First-principles data

1. zinc-blende HgSe: DFT (PBEsol) isotropic shear modulus μ (Hill approximation) 14.05 GPa, aggregate Young's modulus Y (VRH) 38.65 GPa, C11 61.19 GPa, C12 46.88 GPa, C44 22.03 GPa; vs expt.: shear modulus 14.8 GPa (isotropic average of measured elastic constants), C11 62.2 GPa (zinc blende, 292 K, ultrasound), C12 51 GPa (single crystal), C44 22 GPa (cubic)
2. In2MnGeTe5 (P3m1): HSE03 calculated VBM–CBM gap 0.00 eV
3. BaYCo4O7 (Cmc2_1): PBE+U E_form -2.12 eV/atom
4. HgCd3S3Te (Cm): PBE+D3 cell volume per atom 27.6 Å³/atom
5. rock-salt VN: DFT (PBE) D_calc 6.176 g/cm3, mean nearest-neighbour (NN) spacing 2.059 Å, unit cell dimension a 4.118 Å, mean distance between the vanadium site and the 6 closest atoms 2.059 Å; vs expt.: density 6.102 g/cm³ (NaCl type, X-ray density), a = 4.13 Å (NaCl type)
6. Fe4PtNi3 (P4/mmm): PET-OMat-S (machine-learned potential) K0 169 GPa
7. YSc2InN4 (I-4m2): GLLB-SC calculated lowest direct band-gap energy E_dir 2.423 eV
8. Ba4TlCdSn2 (R-3m): DFT-LDA (remark: doubtful: it includes the strain energy of another functional's geometry) E_form -0.51 eV/atom
9. CsNiW2O8 (P-3m1): PBE+U E_form -1.87 eV/atom
10. HfTi2VO8 (P-4m2): WC (remark: doubtful: it includes the strain energy of another functional's geometry) E_form -2.98 eV/atom
11. cubic Laves phase MgZn2: DFT (PBEsol) DOS within ~0.2 eV of EF 0.235 states/eV per atom, Tm 832.4 K; vs expt.: MgZn2 (P63/mmc): melting point 868 K (cooling curve)
12. MgHgTe10 (C2/m): DFT (PBEsol) mean distance between the Te site and its first-shell neighbors 3.010 Å
13. EuB2ZrO6 (R-3c): PBE+U E_form -3.35 eV/atom
14. cotunnite-type SrH2 (Pnma), -2.4% isotropic strain within the (001) plane: RPBE me* 0.60 m_0
15. Hf2ZrVO8 (Cmmm), -1.2% isotropic strain within the (001) plane: r2SCAN meta-GGA net magnetic moment μ 0.08 μB/atom
16. Ca7La (P-6m2): r2SCAN meta-GGA cell volume per atom 42.6 Å³/atom
17. InAl3C3 (P-6m2), uniaxial strain ∥ [0001]: -0.5%: PET-MAD-S 1.6 (machine-learned potential) cell volume per atom 13.6 Å³/atom
18. L10 IrMn, (110) in-plane biaxial strain of +2.4%, no out-of-plane cell relaxation: DFT (PBE) mean nearest-neighbour (NN) spacing 2.662 Å, shortest Mn nearest-neighbour distance 2.662 Å, longest Mn bond length in the first coordination shell 2.742 Å
19. ZrTaNbN3 (Imm2), +1.2% isotropic strain within the (001) plane: r2SCAN meta-GGA longest N bond length in the first coordination shell 2.341 Å, (001) out-of-plane strain -1.433 %
20. MgZn2O3 (Cm), +2.4% isotropic strain within the (100) plane: rigid-ion Morse (force field) E_strain 7.482 meV/atom, half-trace of the in-plane stress tensor (compression negative) 4.231 GPa
21. AgSbI4 (P3m1): DFT-LDA (remark: without LO-TO splitting) ω_max(Γ) 168 cm-1
22. InGa3SeS3 (P3m1), uniaxial strain ∥ [0001]: -3%: PBEsol+D3(BJ) cell volume per atom 21.5 Å³/atom
23. LiHNb2O6 (R3): PBE0@PBE calculated VBM–CBM gap 5.59 eV
24. LiGa (Fd-3m): DFT (PBEsol) E_form -0.34 eV/atom; vs expt.: formation enthalpy -69 kJ/mol, or -0.36 eV per atom (by direct reaction calorimetry)